First-principles data

Task: estimate the optB88-vdW result for Rh4Co (I4/m) (constrained to the IrRh4 lattice).
Answer: density of electronic states g(E) within roughly 0.2 eV on either side of the Fermi level 1.503 states/eV per atom, spin polarization P close to the Fermi level -3.50 % and largest atomic spin magnetic moment 1.642 Bohr magnetons

Experimentally, Al2Ti (Cmmm) has a = 3.959, b = 12.094, c = 4.032 Å (diffraction, on the paper's own axes). Experimentally, Al2Ti (I41/amd) has a density of 3.512 g/cm³ (X-ray density).
Task: estimate the DFT (PBEsol) result for h-Al2Ti.
Answer: unit-cell parameter a 3.904 Å, cell length b 12.06 Å, length of lattice vector c 3.973 Å, crystal density 3.616 g/cm^3 and ⟨dNN⟩ 2.713 Å